First-principles data

At the revTPSS level, the (10-10) surface of LiBaBi [P-62m] (7.3 Å film) shows a calculated band gap of 0.49 eV.
At the r2SCAN+rVV10 level, the (110) surface plane of In1 N3 Sc1 Y1 [I4mm] (d_slab = 7.0 Å) shows an electron affinity of 2.62 eV.
At the DFT-r2SCAN level, Zr substituting for Nb in NbP [I41md] (1 in 18) shows a substitution energy of -0.32 eV.
At the r2SCAN+rVV10 level, a neutral As-site vacancy (V_As) (site 1 of 6) in Al2 As3 Ga1 [Cm] (calculated in a cell of 36 atoms) (remark: doubtful) shows a net spin moment of the cell of 0.445 μB and a largest spin moment on one atom of 0.070 μB.
At the HSE06@PBE level, the (010) surface plane of Be3 S1 Se2 Te1 Zn1 [Cm] (d_slab = 3.8 Å) shows a calculated smallest direct gap of 2.980 eV.
According to MACE-MPA-0 (machine-learned potential), the (110) surface of HfTaC2 [P4/mmm] (6.8 Å film) has a surface energy of 1.96 J/m2.
At the DFT-PBEsol level, the (11-20) surface plane of wurtzite MgO [P63mc] (d_slab = 8.3 Å) shows a surface energy of 1.47 J/m2. Measurements on MgO (Fm-3m) find a mean surface energy of 1 J/m² (298 K, in vacuum or inert gas).
At the DFT-PBE level, Al1 As6 Ga1 In4 [Cm] shows a lattice constant a of 18.63 Å, a lattice constant b of 4.267 Å, a lattice constant c of 8.534 Å, a density of 5.055 g/cm³, a mean distance to the nearest neighbour of 2.591 Å and a β of the conventional cell of 103.2 °.
At the DFT-PBEsol level, a neutral H interstitial defect (H_i) in hexagonal LaCl3 (calculated in a cell of 24 atoms) (remark: doubtful: the moment doesn't fit the electron count, so bands are partly filled on this k-mesh) shows a net spin moment of the cell of 0.858 μB and a largest spin moment on one atom of 0.113 μB.
According to WC, the (100) surface plane of Cu1 S1 Se1 [Pca21] (d_slab = 6.0 Å) has a work function of 5.42 eV.
At the DFT (LDA) level, an ultrathin sheet of 2H-WS2 [P63/mmc] (1 ML) shows an energy of formation of -1.03 eV/atom.
At the DFT-PBEsol level, a sheet of SbP (under +4.5% of biaxial strain in its plane) (remark: doubtful) shows an ionization energy of 4.57 eV.
According to PBE+D3(BJ), an ultrathin sheet of S1 Se1 Zr1 [P-3m1] (4L) has a calculated band gap of 0.15 eV. Experimentally, S1 Se1 Zr1 (P-3m1) has a band gap of 1.46 eV (single crystal, n-type, approximate).
At the DFT-PBEsol level, Bi1 Hf1 Sb5 Sr1 [P4/mmm] (remark: doubtful: the cell and its end members may not have kept one structure) shows an energy of mixing from SrHfBi6 and SrHfSb6 in the P4/mmm structure of -0.214 meV/atom.
According to DFT-HSE06, MgCdSe2 [P3m1] has a calculated widest gap near the Fermi level of 2.412 eV and a calculated gap between filled and empty levels of 2.412 eV.
According to rev-vdW-DF2, Ga substituting for Cu in CuSnO2 [P4mm] (12.5% Ga) has a lattice constant a of 3.839 Å, a lattice constant c of 4.362 Å, a mean distance from the doped site to its 4 nearest neighbours of 1.934 Å and a change in volume per atom of 0.606 %.
According to r2SCAN+D3(BJ)-ATM, S4 Sn1 Ta1 [P2/m] has an energy of formation of -0.88 eV/atom.
According to DFT-PBEsol, Al6 Co1 Ni1 Ru1 [P3m1] has an energy of formation of -0.33 eV/atom.
According to DFT-PBEsol, the (10-10) surface plane of Ag1 F2 Li1 [R-3m] (d_slab = 4.3 Å) has an ionization energy of 4.88 eV.
According to PBE+D3(BJ), Ge1 S2 [P42/nmc] has a lattice constant a of 3.490 Å and a lattice constant c of 10.83 Å. Experimentally, Ge1 S2 (P42/nmc) has a = 3.469, c = 10.975 Å (powder, Rietveld refinement).
According to PBE+D3(BJ), the (11-20) surface plane of As2 Ge1 Zn1 [R3m] (d_slab = 8.0 Å) has an ionization energy of 4.83 eV.
According to DFT-PBE, Ge substituting for Al (Ge_Al) (site 6 of 6) in Al12 Nb3 Ta1 [Pmmm] (8.33% Ge-doped) has a density of states within about 0.4 eV of the Fermi level of 0.248 states/eV per atom.
At the DFT-r2SCAN level, Co2 Fe2 Mn1 Ni7 [P2/m] shows a net moment of 1.46 μB/atom.
According to DFT-PBEsol, a neutral O-site vacancy (V_O) (6-fold site) in Ga1 O6 Sr2 Ta1 [I4/m] (30 atoms per supercell, pure elements as reference) has a defect formation energy of 5.78 eV.